* ScRhAu2 in P4/mmm, -1.5% [110] uniaxial strain: DFT-HSE06 DOS within ~0.2 eV of EF 0.111 states/eV per atom, E_strain 1.389 meV/atom, uniaxial normal stress (compression negative) -2.276 GPa
* MnZnSn in P4/nmm, in the unit cell of MnZnGe: DFT-HSE06 DOS within ~0.2 eV of EF 0.304 states/eV per atom, DOS spin polarization near EF -33.55 %, largest single-site spin moment (m_max) 4.034 μ_B
* Sc2GeSe in R-3m, on the lattice of Sc2GeS: SCAN DOS within ~0.2 eV of EF 0.202 states/eV per atom, mean carrier speed at the Fermi energy 5.736 10⁵ m/s
* Al2N in R-3m: HISS DOS within ~0.2 eV of EF 0.134 states/eV per atom
* PtPd2 in Cmcm, -1.5% [001] uniaxial strain: DFT-r2SCAN DOS within ~0.2 eV of EF 1.813 states/eV per atom, E_strain 0.572 meV/atom, uniaxial normal stress (compression negative) -1.083 GPa
* InGeSb2 in R-3m: DFT-r2SCAN DOS within ~0.2 eV of EF 0.497 states/eV per atom, mean carrier speed at the Fermi energy 9.856 10⁵ m/s
* Ti2As3S in P4mm: DFT-HSE06 (remark: doubtful) DOS within ~0.2 eV of EF 0.220 states/eV per atom
* ScInAuAl in Pmmm, on the lattice of ScInGaAl: revTPSS DOS within ~0.2 eV of EF 0.442 states/eV per atom
* full-Heusler TiCo2Ge, in the unit cell of TiCo2Si: PBEsol+SOC DOS within ~0.2 eV of EF 0.503 states/eV per atom, largest single-site spin moment (m_max) 0.960 μ_B, largest orbital moment magnitude on any atom 0.027 μ_B
* alpha′-Ag3In in Pm-3m, +1.8% shear strain between [110] and [001]: DFT-r2SCAN DOS within ~0.2 eV of EF 0.290 states/eV per atom, mean carrier speed at the Fermi energy 12.67 10⁵ m/s, E_strain -0.012 meV/atom, σ_shear 0.246 GPa
* Sc2Co2Al in Immm: DFT-r2SCAN DOS within ~0.2 eV of EF 0.780 states/eV per atom
* WNi4Cu in F-43m: WC DOS within ~0.2 eV of EF 0.937 states/eV per atom
* Ba2Cu2CoO2S2 in I4/mmm: DFT-r2SCAN DOS within ~0.2 eV of EF 0.235 states/eV per atom, DOS spin polarization near EF -76.04 %, largest single-site spin moment (m_max) 2.318 μ_B [observed: ordered moment 4.45 μB (for Co, powder neutron diffraction)]
* NbFe5 in F-43m, at p = 6 GPa: DFT-HSE06 DOS within ~0.2 eV of EF 0.230 states/eV per atom, DOS spin polarization near EF 12.55 %, largest single-site spin moment (m_max) 3.364 μ_B
* Ba2In3Sn in Cm: DFT-r2SCAN DOS within ~0.2 eV of EF 0.387 states/eV per atom, free-carrier plasma energy averaged over all directions 2.325 eV, orientationally averaged ρλ figure of merit 41.68 10⁻¹⁶ Ω m²
* quaternary Heusler MnCoNiAl: LDA+SOC DOS within ~0.2 eV of EF 0.703 states/eV per atom, largest single-site spin moment (m_max) 2.977 μ_B, largest orbital moment magnitude on any atom 0.039 μ_B
* VNi2Si2 in I4/mmm, in the unit cell of TaNi2Si2: HSE12s DOS within ~0.2 eV of EF 0.318 states/eV per atom, DOS spin polarization near EF -4.56 %, largest single-site spin moment (m_max) 1.976 μ_B
* ZrRh2Zn in Fm-3m, in the unit cell of TiRh2Zn: rMS-RPBEl DOS within ~0.2 eV of EF 0.160 states/eV per atom, mean carrier speed at the Fermi energy 5.481 10⁵ m/s
* MnFeInGa in Pmmm, (010)-plane biaxial strain: -3%: DFT-HSE06 DOS within ~0.2 eV of EF 0.263 states/eV per atom, DOS spin polarization near EF 7.43 %, largest single-site spin moment (m_max) 4.139 μ_B, E_strain 20.77 meV/atom, half-trace of the in-plane stress tensor (compression negative) -7.196 GPa
* VRhZn in P4/nmm, (001)-plane biaxial strain: -1%: DFT-PBEsol (remark: doubtful: the average over energy may be far from the value at the Fermi level itself, and can even change the other way) DOS within ~0.2 eV of EF 0.648 states/eV per atom
* TaSiP in P4/nmm, in the unit cell of TaSiAs: DFT-HSE06 DOS within ~0.2 eV of EF 0.176 states/eV per atom
* TiGeSi in F222: LDA (VWN) DOS within ~0.2 eV of EF 0.378 states/eV per atom
* rock-salt TaC in Fm-3m, +3% [111] uniaxial strain, lateral dimensions fixed: DFT (LDA) DOS within ~0.2 eV of EF 0.316 states/eV per atom, mean carrier speed at the Fermi energy 9.345 10⁵ m/s, E_strain 17.01 meV/atom, uniaxial normal stress (compression negative) 16.76 GPa
* Ta2GeSi3 in P4mm: DFT (LDA) DOS within ~0.2 eV of EF 0.270 states/eV per atom
* MgWRu2 in P4/mmm: PBEsol+SOC DOS within ~0.2 eV of EF 0.392 states/eV per atom, mean carrier speed at the Fermi energy 4.028 10⁵ m/s
* Al3Ge in Fm-3m: HSE03 (remark: doubtful: the k-mesh, or the interpolation on it, may be too coarse) DOS within ~0.2 eV of EF 0.383 states/eV per atom, mean carrier speed at the Fermi energy 11.55 10⁵ m/s
* Ni2AuSn2 in P3m1: mBEEF DOS within ~0.2 eV of EF 0.383 states/eV per atom
* LaMo2Ge2C in P4/mmm: r²SCAN+SOC DOS within ~0.2 eV of EF 0.472 states/eV per atom
* Ba2LaZrO6 in C2/m, -1.6% [010] uniaxial strain: optB88-vdW DOS within ~0.2 eV of EF 1.073 states/eV per atom
* A15 Nb3Si in Pm-3n, +1% uniaxial strain along [110], other dimensions held: DFT-r2SCAN DOS within ~0.2 eV of EF 1.304 states/eV per atom, E_strain 1.479 meV/atom, uniaxial normal stress (compression negative) 2.747 GPa
* HfZr3Ag2 in P4mm: DFT-r2SCAN DOS within ~0.2 eV of EF 0.503 states/eV per atom
* Mg4Cu2SnGe in P-6m2: LAK DOS within ~0.2 eV of EF 0.310 states/eV per atom